r2SCAN+D4 run on (H5O2)(Cl2)Cl (No. 10) finished: theoretical density = 1.61 g/cm³, E_compound − E_competing phases = 6 meV/atom
r2SCAN+rVV10 run on Cs2LiVF6 (No. 139) finished: theoretical density = 4.67 g/cm³, E_compound − E_competing phases = 26 meV/atom, cohesive energy Ec = 4.58 eV atom⁻¹
r2SCAN+rVV10 run on Cu3AuI6 (C2/m) finished: theoretical density = 6.24 g/cm³, E_compound − E_competing phases = 55 meV/atom, cohesive energy Ec = 2.60 eV atom⁻¹
r2SCAN+U run on Li4Co3CrO8 (No. 156) finished: theoretical density = 4.86 g/cm³, E_compound − E_competing phases = 30 meV/atom
DFT-r2SCAN run on TlFeS2 (No. 122) finished: net magnetic moment μ = 0.00 Bohr magnetons per atom
DFT-PBEsol run on PaOs2Si2 (No. 139) finished: theoretical density = 13.56 g/cm³, DOS at the Fermi level = 0.63 per eV per atom
DFT-PBE run on Al2V4O13 (No. 5) finished: theoretical density = 1.39 g/cm³, E_compound − E_competing phases = 71 meV/atom, cohesive energy Ec = 6.08 eV atom⁻¹
HSEsol run on AgBS2 (No. 115) finished: cell volume per atom = 15.7 Å3/atom
DFT-r2SCAN run on Cs2InGaF6 (No. 225) finished: enthalpy of formation = -2.79 eV atom⁻¹
r2SCAN+rVV10 run on α-Al2O3 (No. 167) finished: cell volume per atom = 8.5 Å3/atom; vs expt.: volume = 8.47 Å³/atom (diffraction)
DFT-r2SCAN run on LiGeTaO5 (No. 9) finished: enthalpy of formation = -2.44 eV atom⁻¹
DFT-r2SCAN run on KMo2O6 (No. 123) finished: enthalpy of formation = -2.15 eV atom⁻¹
r2SCAN+rVV10 run on SrCuAs (No. 194) finished: enthalpy of formation = -0.95 eV atom⁻¹
r2SCANh run on TlScMo2O8 (P-3m1) finished: cell volume per atom = 18.1 Å3/atom
DFT-r2SCAN run on MgCuGa (No. 38) finished: cell volume per atom = 15.5 Å3/atom
DFT-PBE run on Li2SiO3 (No. 15) finished: theoretical density = 3.30 g/cm³, E_compound − E_competing phases = 187 meV/atom, cohesive energy Ec = 5.20 eV atom⁻¹; vs expt.: Li2SiO3 (Cmc21): density = 2.52 g/cm³ (298 K)
PBE+U run on CrVO4 (No. 109) finished: maximum local magnetic moment = 2.36 μB, μ0M = 0.58 T, energy of the lowest non-ferromagnetic order relative to the ferromagnetic state = 25 meV per magnetic atom; vs expt.: CrVO4 (CrVO4 type, Cmcm): ordered moment = 2.1 μB (for Cr, neutron diffraction)
DFT-r2SCAN run on Mn2Pt3In2 (Cmm2) finished: net magnetic moment μ = 0.00 Bohr magnetons per atom
DFT-PBE run on Ni3InH (No. 194) finished: enthalpy of formation = -0.12 eV atom⁻¹
DFT-r2SCAN run on AcNiSn2 (No. 63) finished: shear modulus μ = 39.6 GPa, Young's modulus = 101 GPa
r2SCAN+rVV10 run on H2TeO4 (Pc) finished: theoretical density = 4.83 g/cm³, E_compound − E_competing phases = 7 meV/atom, cohesive energy Ec = 3.70 eV atom⁻¹
r2SCAN+rVV10 run on AgBiI4 (Imma) finished: mass fraction released as I in the first step = 15.4 %
DFT-HSE06 run on RbCa2InI6 (No. 11) finished: calculated band gap = 4.10 eV
DFT-PBE run on CeTa4B4 (No. 59) finished: theoretical density = 12.81 g/cm³, E_compound − E_competing phases = 75 meV/atom, cohesive energy Ec = 7.54 eV atom⁻¹, DOS at the Fermi level = 0.46 per eV per atom
DFT-r2SCAN run on Li4PdPt2O8 (No. 12) finished: cell volume per atom = 10.4 Å3/atom
DFT-PBE run on HfTa2VO6 (P-1) finished: enthalpy of formation = -2.61 eV atom⁻¹
DFT-r2SCAN run on CrCu2ZnGa2 (No. 123) finished: cell volume per atom = 13.4 Å3/atom
DFT-HSE06 run on Pb4S3Br2 (Cmcm) finished: calculated smallest direct gap = 1.94 eV
DFT-r2SCAN run on LaNi4RhH6 (No. 156) finished: cell volume per atom = 9.1 Å3/atom
DFT-PBE run on LaNiAs (No. 187) finished: theoretical density = 7.26 g/cm³, E_compound − E_competing phases = 12 meV/atom, cohesive energy Ec = 5.05 eV atom⁻¹, DOS at the Fermi level = 0.48 per eV per atom
DFT-r2SCAN run on Ta2Be3Ga (No. 194) finished: net magnetic moment μ = 0.00 Bohr magnetons per atom
DFT-r2SCAN run on RbCuNi2S4 (No. 12) finished: cell volume per atom = 23.3 Å3/atom